First-principles data

* monoclinic benzene (C6H6) (P2_1/c), under 0.5 GPa pressure: HSE06+D3 (remark: doubtful) hole mass (harmonic mean over directions) 2.333 m_e
* Ti3Pt2NiSi3 (P3m1): DFT (LDA) hole mass (harmonic mean over directions) 1.813 m_e
* FeSi2 (Cmce), -1% biaxial strain in the (010) plane: DFT-r2SCAN hole mass (harmonic mean over directions) 0.268 m_e, energy relative to the unstrained cell 3.231 meV/atom, mean in-plane stress, positive in tension -4.327 GPa [experimental value: unstrained FeSi2 (Cmce): hole mass 0.9 m_e (multi-band fit to Udono's measured conductivity)]
* CdCuNaS2 (P3m1), under 6 GPa pressure: TASK (remark: doubtful) hole mass (harmonic mean over directions) 0.481 m_e
* AsBa2Cs2Sb (P4mm): DFT-PBEsol hole mass (harmonic mean over directions) 0.863 m_e
* Br4CsInK2 (I4/mmm), under 4 GPa pressure: GLLB-SC hole mass (harmonic mean over directions) 0.373 m_e
* BMg2N3Zn (P6_3/mmc), biaxial ε∥ = -1.5%, (0001) plane: DFT-r2SCAN hole mass (harmonic mean over directions) 0.469 m_e, energy relative to the unstrained cell 4.931 meV/atom, mean in-plane stress, positive in tension -4.290 GPa
* GeS2 (P21/c), on the lattice of SiS2: DFT-PBEsol (remark: doubtful) hole mass (harmonic mean over directions) 1.215 m_e
* AsLiSr (P6_3/mmc): DFT-r2SCAN hole mass (harmonic mean over directions) 0.285 m_e
* N4Rb2TiW (I-4), biaxial ε∥ = +1%, (001) plane: DFT-r2SCAN hole mass (harmonic mean over directions) 0.711 m_e, energy relative to the unstrained cell 1.108 meV/atom, mean in-plane stress, positive in tension 0.951 GPa
* magnesium metagermanate (Pbca): DFT-PBEsol hole mass (harmonic mean over directions) 6.044 m_e
* CaGe3Te4 (Pm): DFT-PBEsol (remark: doubtful) hole mass (harmonic mean over directions) 0.092 m_e
* Ga2Se2Te (I4_1md), biaxial ε∥ = +0.5%, (100) plane: DFT-PBEsol hole mass (harmonic mean over directions) 0.390 m_e, energy relative to the unstrained cell 0.113 meV/atom, mean in-plane stress, positive in tension 0.253 GPa
* Hf2Sn3S4Se6 (P3m1), +1.5% biaxial strain in the (0001) plane, other dimensions held: r2SCAN+D3(BJ) hole mass (harmonic mean over directions) 0.310 m_e, energy relative to the unstrained cell 5.106 meV/atom, mean in-plane stress, positive in tension 2.228 GPa
* Ba3O7Zr2 (Immm), at the lattice parameters of Ba3Ti2O7: DFT-PBEsol (remark: doubtful) hole mass (harmonic mean over directions) 1.448 m_e
* ZrTi3O8 (Pm), -2.4% uniaxial strain along [010]: DFT-r2SCAN hole mass (harmonic mean over directions) 1.666 m_e, energy relative to the unstrained cell 7.692 meV/atom, uniaxial stress, positive in tension -8.310 GPa
* N2OTaY (Ima2): HLE17 hole mass (harmonic mean over directions) 1.741 m_e
* C3S8 (P-1), at 1 GPa: PBEsol+D3 hole mass (harmonic mean over directions) 1.211 m_e
* Cl6LaNa3 (R3): DFT-HSE06 (remark: doubtful) hole mass (harmonic mean over directions) 4.761 m_e
* RhYZn4 (F-43m): DFT (LDA) hole mass (harmonic mean over directions) 0.147 m_e
* BaBi2HfO6 (R3), +1.5% shear strain between [0001] and [1-100]: DFT-PBEsol (remark: doubtful) hole mass (harmonic mean over directions) 1.777 m_e
* wurtz-kesterite Ag2S4SiZn, +0.5% [001] uniaxial strain: PBEsol+D3 hole mass (harmonic mean over directions) 0.904 m_e
* BiO2SbSr2Te3 (Cm): DFT-PBEsol (remark: doubtful) hole mass (harmonic mean over directions) 0.305 m_e
* C3HClTe3 (P21/c), at 6 GPa: r2SCAN+rVV10+SOC (remark: doubtful) hole mass (harmonic mean over directions) 1.563 m_e